1. Cs2SiS3 (C2/m): TPSS calculated minimum direct band gap 3.330 eV
2. CdCu2I4 (I-42m): PBEsol calculated minimum direct band gap 1.261 eV
3. ordered SrSb1.5As0.5P (P1): r2SCAN-L calculated minimum direct band gap 0.562 eV
4. CO2 phase III, under uniaxial strain of +2.4% in the [100] direction, other dimensions fixed: r2SCAN-L calculated minimum direct band gap 7.161 eV
5. SrPbSnO4 (Cmcm): LAK calculated minimum direct band gap 3.664 eV
6. beta-Li3PO4, under uniaxial strain of -3% in the [100] direction, other dimensions fixed: HSE06 calculated minimum direct band gap 8.088 eV; vs measured: unstrained Li3PO4 (Pnma): optical gap = 8.37 eV (single crystal, 78 K, optical absorption edge at K = 100 cm-1)
7. C10H10F6IN2P (C2/m): LDA calculated minimum direct band gap 3.447 eV
8. CdH12TeO9 (R3), fixed MgH12TeO9 cell: LDA calculated minimum direct band gap 4.228 eV
9. BaAsTe2F (C2/m), fixed BaSbTe2F cell: r2SCAN+D3(BJ) calculated minimum direct band gap 0.381 eV
10. low quartz (SiO2): GW (G0W0 from PBEsol) calculated minimum direct band gap 9.180 eV; vs measured: SiO2 (P42/mnm): optical gap = 8.75 eV (single crystal, 290 K, optical absorption threshold)
11. Bi3SbSe2Te4 (Pm), +2% (010) biaxial strain, out-of-plane dimension fixed: r2SCAN calculated minimum direct band gap 0.530 eV
12. HfSe3 (Cmcm), biaxially strained by +1% in the (010) plane: HSE06+D3 calculated minimum direct band gap 1.280 eV, strain energy Es 1.902 meV per atom, mean in-plane stress (negative in compression) 1.302 GPa
13. C28H12F4N4O2S2 (P-1), at p = 4 GPa: HSE06+D3 calculated minimum direct band gap 0.821 eV
14. C2H6Zn (P21/c): DD-RSH-CAM calculated minimum direct band gap 7.440 eV
15. ordered Rb0.5Na0.5PbSb0.25As0.75 (Cm), biaxially strained by +2% in the (001) plane: HSE06 calculated minimum direct band gap 0.891 eV, mh* (harmonic average over directions) 0.385 m₀, strain energy Es 3.453 meV per atom, mean in-plane stress (negative in compression) 0.792 GPa
16. ordered ZnS0.5Te0.5 (R3m): vdW-DF calculated minimum direct band gap 0.518 eV
17. stannite CuMn2InSe4, +0.5% uniaxial strain parallel to [110]: LC-ωPBE calculated minimum direct band gap 6.440 eV, largest on-site spin moment 4.535 Bohr magnetons
18. C6H18BGaO (P21/c), at 2 GPa: optB88-vdW calculated minimum direct band gap 5.822 eV
19. BeCuGaSe3 (Cc), biaxially strained by +0.5% in the (001) plane: PBEsol calculated minimum direct band gap 0.873 eV
20. WOBr4 (I4), -1.5% biaxial strain in the (001) plane: HSE06 calculated minimum direct band gap 1.746 eV
21. PdS2O5 (C2/c), biaxially strained by +2.4% in the (010) plane: GW (G0W0 from PBEsol) calculated minimum direct band gap 2.602 eV
22. WMo2S3Se3 (Cm): LDA calculated minimum direct band gap 1.387 eV
23. chalcopyrite MgSiP2, +0.5% uniaxial strain parallel to [100]: DD-PBE0 calculated minimum direct band gap 1.894 eV, median of the optical transition energies 5.325 eV; vs measured: unstrained MgSiP2 (chalcopyrite, I-42d): band gap = 2.34 eV (UV-vis-NIR transmittance)
24. RbYIn2Br6 (R3): r2SCAN calculated minimum direct band gap 3.691 eV